Simulation summary

ThRh₂B₂C (I4/mmm) / PBEsol with spin–orbit coupling / resistivity rise at 300 K 0.42 % per K / resistivity at 77 K 1.6 μΩ cm / resistivity of 8nm wire along best of three axes at 300 K 26 μΩ cm / current weighted mean free path at 300 K 15 nm / Drude lifetime at 300 K 21 fs / electronic thermal conductivity by Wiedemann Franz at 300 K 58 W/(m K)
NbRhGe (F4̄3m), 300 K / r²SCAN / frequency below which heat is carried in 100 nm grains (50%) 122 cm-1 / frequency below which heat is carried in 100 nm grains (90%) 194 cm-1
strontium scandate (SrSc₂O₄) (Cmcm), hole carriers / r²SCAN with spin–orbit coupling / Seebeck coefficient at 600 K (doping 1e+18 per cm³) 812 μV/K / Seebeck coefficient at 600 K (doping 1e+19 per cm³) 614 μV/K / Seebeck coefficient at 600 K (doping 1e+20 per cm³) 416 μV/K / Seebeck coefficient at 600 K (doping 1e+21 per cm³) 224 μV/K
AuGeAs (C2) / r²SCAN with spin–orbit coupling (remark: The undoped crystal's own electrons and holes change the coefficient by 10 μV/K or more up to 10¹⁹ per cm³ at 600 K and up to 10²⁰ at 900 K, and the second set's often at heavier doping and lower temperature too. Those values hang on the gap, and on giving electrons and holes the same relaxation time. r2SCAN usually makes a gap too narrow. HSE06 gives these bands a gap of 0.46 eV) / undoped conductivity over relaxation time (third, 300 K) 0.0030 ×10¹⁸ per Ω m s / undoped conductivity over relaxation time (third, 600 K) 0.15 ×10¹⁸ per Ω m s / undoped conductivity over relaxation time (third, 900 K) 0.85 ×10¹⁸ per Ω m s
Ba₃Si₆O₁₂N₂ (P3̄) / r²SCAN / rms displacement at 298 K (N, c) 0.100 Å / rms displacement at 298 K (N, perpendicular to c) 0.065 Å
BiZnO₂F (P4mm), electron carriers / r²SCAN with spin–orbit coupling / Seebeck coefficient at 600 K (doping 1e+18 per cm³) -491 μV/K / Seebeck coefficient at 600 K (doping 1e+19 per cm³) -295 μV/K / Seebeck coefficient at 600 K (doping 1e+20 per cm³) -116 μV/K
Li2Si2O5 (Ccc2), at 300 K / r²SCAN / lattice thermal conductivity (a) 8.4 W/(m K) / lattice thermal conductivity (b) 6.6 W/(m K) / lattice thermal conductivity (c) 11 W/(m K)
AgAlGeSe₄ (I4̄) / r²SCAN+rVV10 / highest phonon frequency 383 cm-1 / highest longitudinal phonon frequency at gamma 383 cm-1 / mean phonon frequency 168 cm-1 / Debye temperature of the mean phonon frequency 323 K / widest phonon gap 52 cm-1 / zero point energy 31.3 meV/atom
alpha-silver(II) fluoride, 300 K / r²SCAN / median speed (heat carriers along the best direction) 1.6 km/s / median lifetime (heat carriers along the best direction) 3.2 ps
CaF2-type uranium dinitride, hole carriers / r²SCAN with spin–orbit coupling (remark: The undoped crystal's own electrons and holes change the coefficient by 10 μV/K or more up to 10¹⁸ per cm³ at 600 K and up to 10²⁰ at 900 K, and the second set's often at heavier doping and lower temperature too. Those values hang on the gap, and on giving electrons and holes the same relaxation time. r2SCAN usually makes a gap too narrow. HSE06 gives these bands a gap of 1.35 eV) / Seebeck coefficient at 600 K (doping 1e+18 per cm³) 490 μV/K / Seebeck coefficient at 600 K (doping 1e+19 per cm³) 604 μV/K / Seebeck coefficient at 600 K (doping 1e+20 per cm³) 413 μV/K / Seebeck coefficient at 600 K (doping 1e+21 per cm³) 222 μV/K
NiU₃O₁₀ (P1̄) / r²SCAN+U / volume 14 Å³ per atom
AgZnGaTe₃ (Cm), hole carriers / r²SCAN with spin–orbit coupling (remark: The undoped crystal's own electrons and holes change the coefficient by 10 μV/K or more up to 10¹⁸ per cm³ at 600 K and up to 10¹⁹ at 900 K, and the second set's often at heavier doping and lower temperature too. Those values, of which some even have their sign reversed, hang on the gap, and on giving electrons and holes the same relaxation time. r2SCAN usually makes a gap too narrow. HSE06 gives these bands a gap of 0.83 eV) / Seebeck coefficient at 900 K (doping 1e+18 per cm³) -67 μV/K / Seebeck coefficient at 900 K (doping 1e+19 per cm³) 303 μV/K / Seebeck coefficient at 900 K (doping 1e+20 per cm³) 230 μV/K / Seebeck coefficient at 900 K (doping 1e+21 per cm³) 73 μV/K
YBiSe₃ (R3m) / r²SCAN+rVV10 / mean phonon frequency (Y) 144 cm-1 / mean phonon frequency (Bi) 76 cm-1 / mean phonon frequency (Se) 130 cm-1
Cu₃Al (P6₃/mmc) / r²SCAN / plasma energy 8.2 eV / root mean square Fermi speed 1.01 ×10⁶ m/s / coupling weighted logarithmic mean phonon energy 18 meV / coupling weighted root mean square phonon energy 23 meV / lambda times mean square phonon energy 140 meV² / phonon energy below which half of lambda lies 18 meV
BaMn₃(PO₄)₃ (Imma) / r²SCAN+U / rms displacement along one axis at 298 K (Ba) 0.089 Å / rms displacement along one axis at 298 K (Mn) 0.081 Å / rms displacement along one axis at 298 K (P) 0.070 Å / rms displacement along one axis at 298 K (O) 0.092 Å
Ca₃Ga₂P₄ (Pnnm), 600 K / r²SCAN / frequency below which heat is carried (50%) 58 cm-1 / frequency below which heat is carried (90%) 168 cm-1
Y₃Pd₂Si₃ (Cmcm), electron carriers / HSE06 with spin–orbit coupling / Seebeck coefficient at 900 K (doping 1e+18 per cm³) 11 μV/K / Seebeck coefficient at 900 K (doping 1e+19 per cm³) 11 μV/K / Seebeck coefficient at 900 K (doping 1e+20 per cm³) 11 μV/K / Seebeck coefficient at 900 K (doping 1e+21 per cm³) 11 μV/K
Sr5(BO3)3Br (C2221) / r²SCAN / largest Pockels coefficient 0.28 pm/V / largest n3r 1.42 pm/V / largest n3r over the permittivity along the field 0.16 pm/V
ordered ZnSe₀.₇₅S₀.₂₅ (R3m) / r²SCAN with spin–orbit coupling / undoped conductivity over relaxation time (900 K) 5.5e-05 ×10¹⁸ per Ω m s
zabuyelite (lithium carbonate) (C2/c), hole carriers / HSE06 with spin–orbit coupling (remark: The holes are so heavy that they may hop rather than move in bands, which the calculation assumes) / Seebeck coefficient at 900 K (doping 1e+18 per cm³) 878 μV/K / Seebeck coefficient at 900 K (doping 1e+19 per cm³) 680 μV/K / Seebeck coefficient at 900 K (doping 1e+20 per cm³) 482 μV/K / Seebeck coefficient at 900 K (doping 1e+21 per cm³) 281 μV/K
coffinite (uranium(IV) silicate) / r²SCAN+U / volume 13 Å³ per atom [expt.: volume 12.77 Å³/atom (diffraction)]
La₄O₄SeS₂ (Amm2) / r²SCAN / rms displacement at 298 K (La, a) 0.078 Å / rms displacement at 298 K (La, b) 0.070 Å / rms displacement at 298 K (La, c) 0.080 Å / rms displacement at 298 K (O, a) 0.085 Å / rms displacement at 298 K (O, b) 0.079 Å / rms displacement at 298 K (O, c) 0.097 Å
Tm₆UO₁₂ (R3̄), 300 K / r²SCAN / lattice thermal conductivity 5.2 W/(m K) / isotopically pure lattice thermal conductivity 5.2 W/(m K) / lattice thermal conductivity in 100 nm grains 3.2 W/(m K) / lattice thermal diffusivity 2.1 mm²/s / isochoric heat capacity 2.49 MJ/(m³ K) / heat capacity weighted anharmonic linewidth percent of frequency 2.0
Zn₂SnSiN₄ (I4̄), hole carriers / r²SCAN with spin–orbit coupling / Seebeck coefficient at 900 K (doping 1e+18 per cm³) 857 μV/K / Seebeck coefficient at 900 K (doping 1e+19 per cm³) 659 μV/K / Seebeck coefficient at 900 K (doping 1e+20 per cm³) 461 μV/K / Seebeck coefficient at 900 K (doping 1e+21 per cm³) 266 μV/K